DFT results

Crystal & Space group & Case & Functional & Result & experiment \\
\hline
rhombohedral BiFeO3 & R3c & - & PBE & maximum site-projected spin moment 3.522 μ_B & ordered moment = 3.7 μB (perovskite, for Fe, neutron diffraction) \\
cubic Gd$_{2}$Fe$_{21}$B$_{6}$ & Fm-3m & - & PBE+U & maximum site-projected spin moment 7.070 μ_B & - \\
Mg4Mn6O13 & I-43m & - & r²SCAN & maximum site-projected spin moment 3.720 μ_B & - \\
triclinic Li$_{2}$CuW$_{2}$O$_{8}$ & P-1 & +1.5% axial strain in the [100] direction & PBE & maximum site-projected spin moment 0.596 μ_B; strain-induced change in total energy 0.727 meV per atom; tension-positive uniaxial stress 1.672 GPa & Li2CuW2O8 (P-1): ordered moment = 0.65 μB (for Cu, at 1.5 K, by neutron diffraction, on a polycrystal) \\
tetragonal Cd$_{2}$TiMnO$_{6}$ & P4/mmm & - & PBE+U & maximum site-projected spin moment 3.169 μ_B & - \\
Mn4B6O15 & P1 & - & r²SCAN & maximum site-projected spin moment 3.800 μ_B & - \\
monoclinic NaMnF$_{4}$ & P2$_{1}$/c & - & r²SCAN & maximum site-projected spin moment 3.764 μ_B & ordered moment = 3.52 μB (for Mn, neutron diffraction) \\
tetragonal TlSbVO$_{4}$ & P4$_{3}$22 & - & r²SCAN & maximum site-projected spin moment 0.000 μ_B & - \\